Calculated properties

[r2SCAN meta-GGA] Cd2GaF7 (C2/m): total magnetic moment per atom = 0.00 μB/atom
[r2SCAN+rVV10] orthorhombic KTl3Mn2Sn2Te8 (#16): mass density = 6.50 g cm⁻³, energy relative to competing phases = -1 meV/atom, crystal binding energy relative to isolated atoms = 3.11 eV atom⁻¹
[r2SCAN meta-GGA] tetragonal HfRhIr2 (#123): total magnetic moment per atom = 0.00 μB/atom
[r2SCAN+rVV10] cubic Sr2AuBi (#225): formation energy from the elements = -0.97 eV atom⁻¹
[r2SCAN meta-GGA] hexagonal Mg4BeB7 (#187), spin-orbit: if heavy: logarithmic moment ω_log of the Eliashberg spectral function at the r2SCAN level, after any spin-orbit correction = 49.3 meV, clean-limit London penetration depth (r2SCAN, with any spin-orbit correction) = 42 nm, ξ_clean (r²SCAN, incl. spin-orbit coupling correction, if any) = 26 nm, spread of the SC gap Δ(k) over the FS (r2SCAN, incl. any SOC correction) = 98 %, λ × mean-squared phonon energy from r2SCAN (SOC correction included, if any) = 2750 meV²
[r2SCAN meta-GGA] K2NiF4-type Ba2RuO4 (remark: the magnetic order is undecided): maximum local magnetic moment = 1.15 μB, saturation magnetization = 0.22 T, absolute spin polarisation at the Fermi level = 92 %, min(E_non-FM) − E_FM = 3 meV per magnetic atom
[r2SCAN, for the best-conducting or the mean polarisation] Bi2InO6 (P42/mnm): lowest plasmon energy (best-conducting or mean polarization) = 1.16 eV
[harmonic phonons in HSE06 (as a correction to r2SCAN's)] trigonal Ca4Nb2O9 (#158), element: O: lowest ω_opt(Γ) from HSE06 (< 0 if imaginary) = 82 cm-1, HSE06 highest zone-center phonon frequency without the non-analytical correction = 827 cm-1, HSE06-calculated lowest vibrational frequency among modes that double the unit cell (negative for an unstable mode) = 44 cm-1, wavenumber of the largest imaginary mode at the HSE06 level (written as negative, 0 if absent) = 0 cm-1, highest HSE06 phonon frequency = 827 cm-1, average phonon frequency (HSE06) = 339 cm-1
[HSE06 hybrid DFT] hexagonal ScNb3O6 (#182): theoretical min. direct gap = 1.93 eV, bandgap calculated with spin–orbit coupling (SOC) = 1.88 eV, mass density = 5.93 g cm⁻³, energy relative to competing phases = -49 meV/atom
[r2SCAN meta-GGA] Zn3BeAl8O16 (P-4m2): mass density = 4.41 g cm⁻³, energy relative to competing phases = 23 meV/atom, crystal binding energy relative to isolated atoms = 5.89 eV atom⁻¹
[HSE06 hybrid DFT] marcasite FeS2 (Pnnm): highest zone-centre vibrational wavenumber from HSE06, excluding the LO shift = 499 cm-1, IR intensity of the strongest mode (HSE06) = 131 km/mol per formula unit, ΣI_IR/V (all modes, HSE06) = 8.00 km/mol per Å³, relative contribution of the most intense peak to the total infrared intensity at the HSE06 level = 40 %, strongest IR-active phonon frequency from the HSE06 hybrid functional = 433 cm-1; vs experiment: highest zone-centre phonon = 455 cm⁻¹ (Raman scattering)
[r2SCAN+rVV10] Tl4RaSe7 (Pc), no spin: formation energy from the elements = -0.58 eV atom⁻¹